Simulation summary

Co₂Pt₃Si₁₀ [I4/mmm], at 1.5 GPa
functional: DFT (PBEsol)
volume: 14 Å3/atom

AlB₃P₄ [P-6m2]
functional: PBE+D3(BJ)
volume: 18 Å3/atom

Mg₄MnO₅ [I4/mmm], -1% biaxial strain in the (001) plane
functional: rigid-ion Morse (force field)
volume: 10 Å3/atom

B6N5P [P-62m]
functional: rev-vdW-DF2
volume: 10 Å3/atom

NbSn2S6 [P-3m1], at 2 GPa
functional: rVV10
volume: 21 Å3/atom

A7 antimony
functional: PBEsol+D3(BJ)
volume: 28 Å3/atom
experiment: volume = 29.99 Å³/atom (78 K, diffraction)

CsCl-type MgAg, +1.5% biaxial strain in the (001) plane
functional: PW91
volume: 19 Å3/atom
experiment: unstrained MgAg (Pm-3m): volume = 17.64 Å³/atom (diffraction)

SnGe₃Se₈ [P-4]
functional: PET-MAD-S 1.6 (machine-learned potential)
volume: 29 Å3/atom

corundum-type In2O3 [R-3c]
functional: PET-OMat-S+D3(BJ) (machine-learned potential)
volume: 13 Å3/atom
experiment: volume = 12.61 Å³/atom (diffraction)

Cs₂HfTiBr₆ [P-3m1]
functional: PET-OMat-S (machine-learned potential)
volume: 34 Å3/atom

MgCdZn₂O₄ [Cm], +1.5% uniaxial strain along [010]
functional: DFT (PBEsol)
volume: 13 Å3/atom

HfTa₂VSi₄ [Pmm2]
functional: PET-MAD-S 1.6 (machine-learned potential)
remark: doubtful: it relaxed to a cell whose proportions differ from the given one's by over 8%
volume: 16 Å3/atom